Computed values

ordered In0.5Al0.5N (space group P3m1) was studied in DFT (PBEsol), where its transverse speed of sound in a polycrystal equals 3.728 km/s and its elastic Debye temperature equals 528.5 K.

Within PBE+U, cubic PbTiO3 (space group Pm-3m) (started as Pmmm) is found to have a transverse speed of sound in a polycrystal of 3.383 km/s and an elastic Debye temperature of 482.5 K. Experimentally, PbTiO3 (P4mm) has a Debye temperature of 337 K (polycrystal, calorimetric, specific heat).

ordered Si0.5Ge0.5 (space group Imm2) was studied in DFT (r2SCAN), where its transverse speed of sound in a polycrystal equals 4.017 km/s and its elastic Debye temperature equals 476.0 K.

ScGaSi2O7 (space group C2) was studied in DFT (r2SCAN), where its transverse speed of sound in a polycrystal equals 4.438 km/s and its elastic Debye temperature equals 668.1 K.

Within DFT (PBE), fcc iron (space group Fm-3m) (remark: not the ground state) is found to have a transverse speed of sound in a polycrystal of 3.969 km/s and an elastic Debye temperature of 597.0 K. Experimentally, Fe (Im-3m) has a transverse speed of sound of 3.23 km/s (293 K, isotropic solid) and a Debye temperature of 460 K (calorimetric, fit at T near theta/2).

Within DFT (PBE), SnSi5C6 (space group P3m1) is found to have a transverse speed of sound in a polycrystal of 6.223 km/s and an elastic Debye temperature of 906.5 K.

Within DFT (PBEsol), Mg3Bi (space group Pm-3m) (remark: doubtful) is found to have a transverse speed of sound in a polycrystal of 1.473 km/s and an elastic Debye temperature of 172.3 K.

indium nitride (space group F-43m) was studied in DFT (PBEsol), where its transverse speed of sound in a polycrystal equals 2.759 km/s and its elastic Debye temperature equals 370.0 K. As measured, InN (P63mc) has a Debye temperature of 660 K (calorimetric, fit over narrow temperature range, heat capacity Debye fit).